According to PBEsol, CuInS2 in No. 156 has a computed smallest valence-to-conduction band gap at the same k-point of 0.420 eV. Experiment gives CuInS2 (chalcopyrite, I-42d) a band gap of 1.54 eV (298 K).

According to PBE, LaScO3 in I4/mcm has a reciprocal of the direction-averaged inverse hole effective mass of 0.799 m₀.

At the revTPSS level, antiperovskite Fe3NPd (at the lattice parameters of Fe3NiN) shows a DOS near EF (about ±0.2 eV) of 0.736 states/eV per atom, a spin polarization near the Fermi level of -58.60 % and a maximum local spin moment of 2.490 Bohr magnetons.

At the LDA level, ordered Sn0.2Si0.8 in No. 166 shows a formation energy from the elements of 0.11 eV/atom.

At the SevenNet-l3i5 (machine-learned potential) level, Ag5Cd5Sr2 in No. 187 (remark: without LO-TO splitting) shows a highest optical phonon frequency at Γ of 179 cm⁻¹.

At the WC level, Co3Ir in No. 25 shows a DOS near EF (about ±0.2 eV) of 1.199 states/eV per atom, an average electron speed at the Fermi level of 2.608 10⁵ m/s, a spin polarization near the Fermi level of -0.91 % and a maximum local spin moment of 1.672 Bohr magnetons.

At the r2SCAN level, FeLa2LiO6 in No. 148 shows a lattice parameter along the a axis of 5.451 angstrom, a length of lattice vector c of 13.08 angstrom, a density of 6.462 g/cm³, an average nearest-neighbor distance of 1.986 angstrom, a distance from oxygen to the closest atom in its first coordination shell of 1.846 angstrom and a largest O–ligand distance in the first coordination shell of 2.020 angstrom.

According to PBE, AlGa5N6 in No. 156 (biaxially strained by -3.6% in the (10-10) plane) has a total (electronic + ionic) dielectric constant of 9.9.

According to PBE, Fe2Ni in No. 164 (biaxially strained by -3.6% in the (0001) plane) has a lattice parameter along the a axis of 3.883 angstrom, a length of lattice vector c of 2.511 angstrom, a density of 8.628 g/cm³, an average nearest-neighbor distance of 2.381 angstrom, a distance from nickel to the closest atom in its first coordination shell of 2.407 angstrom and a largest Ni–ligand distance in the first coordination shell of 2.511 angstrom.

According to r2SCAN, ordered AlP0.25As0.5Sb0.25 in No. 156 (at the lattice parameters of Ga4PAs2Sb) has a C33 of 159.2 GPa, a C44 of 33.14 GPa, a ν (Hill average) of 0.267, a vL (polycrystal) of 5.995 km s⁻¹, a polycrystalline transverse sound velocity of 3.382 km s⁻¹ and a Debye temperature derived from elastic moduli of 390.6 K.

According to PBEsol, Sn4Ge3C in P-43m has a formation energy from the elements of 0.35 eV/atom.

According to GFN1-xTB (tight binding), wurtzite AsGa has a Voigt–Reuss–Hill shear modulus of 29.91 GPa, a Young's modulus (Voigt–Reuss–Hill average) of 76.13 GPa, an energy relative to zinc blende of 4.25 meV atom⁻¹, a ν (Hill average) of 0.273, a Vickers hardness HV from an empirical formula of 4.516 GPa and a vL (polycrystal) of 4.381 km s⁻¹. When AsGa (F-43m) is measured, the shear modulus is 46.6 GPa, the Young's modulus is 124 GPa, the Poisson's ratio is 0.23, the Vickers hardness is 6.8 GPa (load 0.5 N, 295 K) and the longitudinal speed of sound is 5.15 km/s (acoustic velocity for backward Brillouin scattering).

At the EAM (force field) level, hcp Ni in P63/mmc shows a C44 of 55.40 GPa, a ν (Hill average) of 0.297, a vL (polycrystal) of 5.357 km s⁻¹, a polycrystalline transverse sound velocity of 2.876 km s⁻¹ and a Debye temperature derived from elastic moduli of 430.0 K. In experiments on Ni (Fm-3m), the transverse speed of sound is 3 km/s (isotropic). In experiments on Ni (fcc, Fm-3m), the longitudinal speed of sound is 5810 m/s, or 5.81 km/s (293 K). In experiments on Ni (phase not stated), the Poisson's ratio is 0.31 (polycrystal, 298 K, wrought, value given for metal and its alloys) and the Debye temperature is 450 K (low temperature limit).

According to PBE, a sheet of InGe2SbS5 has a formation energy from the elements of -0.31 eV/atom.

According to SevenNet-l3i5 (machine-learned potential), NiSi2 in No. 225 has a bulk modulus B of 155 GPa.

According to HSE06, Zr3S2Se4 in C2/m has a computed band-gap energy of 0.86 eV.

At the vdW-DF2 level, a sheet of In3GaSe3S shows a computed band-gap energy of 1.44 eV.

At the PBE level, ordered Ge0.125Si0.875C in No. 156 (remark: doubtful: it includes the strain energy of another functional's geometry) shows a formation energy from the elements of -0.14 eV/atom.

At the PBE level, AlF4K in No. 119 shows a density of 2.343 g/cm³, an average nearest-neighbor distance of 1.892 angstrom, a lattice parameter along the a axis of 7.315 angstrom, a length of lattice vector c of 3.764 angstrom and a mean bond length between the Al site and its 4 nearest neighbours of 1.705 angstrom.

According to PBE, CoPt3Ni4Si8 in Pm has a cell volume per atom of 13.4 Å³ per atom.

According to PBEsol, ordered Mg0.125Zn0.875O in No. 6 (-1.5% [001] uniaxial strain, lateral dimensions fixed) has a computed band-gap energy of 0.90 eV.

At the PET-OMat-S (machine-learned potential) level, AlBN2 in No. 160 (at a pressure of 5 GPa) shows a cell volume per atom of 8.2 Å³ per atom.

According to optB88-vdW, ordered Sn0.5GeSi1.5N4 in No. 6 (at a pressure of 15 GPa) has a computed band-gap energy of 2.61 eV.

According to PBEsol, cubic Cs3Sb (under uniaxial strain of +1.2% in the [110] direction) has a wavenumber of the lowest-lying optical phonon at the Brillouin zone centre (negative if imaginary) of 38.36 cm⁻¹.